DFT results

Crystal	Symmetry	System	Theory	Remark	Result	measured
PbSi4C5	I-4	-	PET-OMAD-S (machine-learned potential)	-	bulk modulus B<sub>0</sub> 188 GPa	-
defect chalcopyrite manganese selenogallate	-	-3.6% biaxial strain in the (001) plane, other dimensions held	B3LYP	-	maximum atom-resolved spin moment 4.464 μB; strain-induced change in total energy 16.89 meV atom⁻¹; average in-plane stress (σ<sub>xx</sub> + σ<sub>yy</sub>)/2 (tensile > 0) -3.012 GPa	unstrained MnGa2Se4 (I-4): ordered moment = 4.8 μB (for Mn, neutron powder diffraction at 4.2 and 3 K)
PdNi<sub>3</sub>C	Pm-3m, No. 221	-	r2SCAN	-	lowest optical phonon frequency at Γ (imaginary shown as negative) -103.1 cm^-1	-
ordered Sn<sub>0.25</sub>Si<sub>0.25</sub>Ge<sub>0.5</sub>	Pm, No. 6	-	r2SCAN	without LO-TO splitting	highest-frequency Γ mode without LO–TO splitting 384 cm^-1	-
ordered In<sub>0.5</sub>Ga<sub>0.5</sub>S	R3m, No. 160	-	HSE06+D3(BJ)	doubtful	electron band mass 0.47 m0	-
MgCd2Zn2Se5	R3m	-	PBEsol	-	bulk modulus B<sub>0</sub> 55 GPa	-
Na<sub>2</sub>GeMoN<sub>4</sub>	I-4, No. 82	-	r2SCAN	-	lattice parameter a 5.234 Å; c 8.257 Å; D<sub>calc</sub> 3.973 g cm⁻³; mean NN distance 2.000 Å; d<sub>min</sub>(Ge–first shell) 1.843 Å; maximum first-shell Ge–neighbour separation r<sub>max</sub> 1.843 Å	-
Zn<sub>3</sub>MnO<sub>4</sub>	P-43m, No. 215	-	PBEsol+SOC	doubtful: it includes the strain energy of another functional's geometry	energy of mixing ΔE<sub>mix</sub> (reference states: ZnO and MnO, both in space group F-43m) -19.93 meV atom⁻¹	-
Zr<sub>3</sub>GeO<sub>8</sub>	Pmmm, No. 47	-	rigid-ion Morse (force field)	without LO-TO splitting	highest-frequency Γ mode without LO–TO splitting 1015 cm^-1	-
IrNbSi<sub>2</sub>	Pmc2<sub>1</sub>, No. 26	-	r2SCAN	-	resistivity ρ at 300 K 76.6 μΩ-cm	-
Sc<sub>3</sub>NaK<sub>2</sub>Se<sub>6</sub>	Cm, No. 8	-	MACE-MPA-0+D3(BJ) (machine-learned potential)	-	heat of formation -1.65 eV/atom	-
W<sub>5</sub>AlTa<sub>4</sub>	P4/mmm, No. 123	-1% biaxial strain in the (001) plane	PBEsol	-	density of states within about 0.2 eV of the Fermi energy 0.751 states/eV per atom; strain-induced change in total energy 3.919 meV atom⁻¹; average in-plane stress (σ<sub>xx</sub> + σ<sub>yy</sub>)/2 (tensile > 0) -3.712 GPa	-